crystal  space group  system  method  remark  result  experimental value
diamond-cubic Ge  Fd-3m  neutral Ge vacancy, 32-atom cell, from the pure elements  RPBE  doubtful: it includes the strain energy of another functional's geometry  formation enthalpy 2.38 eV  Ge (Fd-3m): vacancy formation energy 2 eV (from quenched-in acceptor attributed to vacancy, quenching)
Ge$_3$Si  P6$_3$mc  (10-10) surface plane, slab thickness 6.8 Å, H-passivated  LDA  -  electron affinity 3.68 eV  -
intermetallic ThCd$_3$  P6$_3$/mmc  -  r2SCAN+SOC  doubtful: it includes the strain energy of another functional's geometry  formation energy from the elements -0.19 eV per atom  -
intermetallic MoNi  -  slab cut parallel to the (001) plane, ~11 Å thick ({001} of the parent tetragonal lattice), outermost Mo replaced by W  PBEsol  -  net magnetization 0.00 Bohr magnetons per atom  -
Hf$_3$SnSe$_2$S$_6$  C2/m  -  r2SCAN+D3(BJ)  doubtful: the gap is so narrow that the bands may be crossed or inverted  theoretical energy gap 0.05 eV  -
GeSe  -  $\mathrm{V_{Se}}$ (q = 0) defect in a sheet, simulation box of 36 atoms  PBE  doubtful  E$_{vac}$ − E$_{VBM}$ 4.41 eV  -
RuNi7Si4  C2/m  (100) surface, 5.1 Å film  PBE  doubtful: it includes the strain energy of another functional's geometry  surface energy per unit area 2.03 J/m²  -
Sn$_4$S$_4$Te$_3$Se  P3m1  -  PBEsol+D3  -  theoretical energy gap 0.00 eV  -
intermetallic NiCu$_6$  -  slab cut parallel to the (001) plane, thickness ≈ 8 Å, indexed as {311} in the underlying cubic cell  WC  -  N(E) within ~0.2 eV of E$_F$ 0.436 states/eV per atom  -
Si$_5$C  P3m1  -  PET-OMAD-S (machine-learned potential)  -  volume 16.5 Å^3/atom  -
Ta2CN  P4/mmm  -  LDA  -  N(E) within ~0.4 eV of E$_F$ 0.370 states/eV per atom  -
Cu2InAlO4  R-3m  (11-20) surface, 4.6 Å film  PBE  doubtful: it includes the strain energy of another functional's geometry  surface energy per unit area 0.86 J/m²  -
Tl$_6$TeO$_6$  R-3  (0001) surface plane, 3.7 Å thick film  PBE  -  surface energy per unit area 0.04 J/m²  -
tantalum tungsten titanium silicide Ta$_2$WTiSi$_4$  Pmm2  $\mathrm{Nb_{Ta}}$ defect (next to 6 Si, 2 Ta and 4 W), 1 of 8 replaced  PET-OMat-S (machine-learned potential)  -  substitutional energy -0.08 eV  -
magnesium zinc oxide MgZn$_3$O$_4$  P3m1  (11-20) surface plane, 6.6 Å thick film  PBE+D3  -  theoretical smallest direct gap 1.790 eV  Mg0.25Zn0.75O (alloy, wurtzite, P63mc): band gap 3.8 eV (film, 300 K, optical absorption)
InGa$_3$As$_3$Sb  Cm  (010) surface plane, 6.3 Å thick film  PBEsol  -  surface energy per unit area 0.60 J/m²  -
tantalum tungsten silicide Ta$_2$WSi$_6$  C222  -  PBEsol  -  theoretical energy gap 0.00 eV  -
magnesium cadmium zinc oxide MgCdZnO$_3$  P2$_1$/m  $\mathrm{Ga_{Cd}}$ defect, 1 of 4 replaced  PBEsol  -  substitutional energy -0.11 eV  -
Si$_3$C  P3m1  -  r²SCAN  -  N(E) within ~0.4 eV of E$_F$ 0.200 states/eV per atom  -
wurtzite GaAs  P63mc  (10-10) surface, 13.9 Å film  Tersoff (force field)  -  surface energy per unit area 0.80 J/m²  GaAs (zinc-blende, F-43m): surface energy 0.86 J/m² ((110) face)
CdZn$_3$S$_3$Te  P3m1  $\mathrm{Cl_{Te}}$ defect, 1 of 4 replaced  r²SCAN  -  length of lattice vector a 4.010 Å; unit-cell edge length c 13.37 Å; ⟨d$_{NN}$⟩ (dopant site, 4-fold coordination) 2.704 Å; relative change in mean atomic volume 0.324 %  -
cobalt nickel silicide CoNiSi$_4$  R-3m  -  PBEsol  -  N(E) within ~0.2 eV of E$_F$ 0.180 states/eV per atom  -
TiPtSTe$_3$  Pm  ultrathin sheet, 1 ML  PBE+D3(BJ)  -  average nearest-neighbor distance ⟨d$_{NN}$⟩ 2.545 Å; thickness t measured between outermost atomic centres 3.478 Å; length of lattice vector a 3.675 Å; unit-cell edge length b 6.209 Å  -
wurtzite AlN  P63mc  (11-20) surface, 9.4 Å film  HSE06@PBE  -  theoretical energy gap 4.23 eV  bulk AlN (wurtzite, P63mc): band gap 6.2 eV (300 K, direct)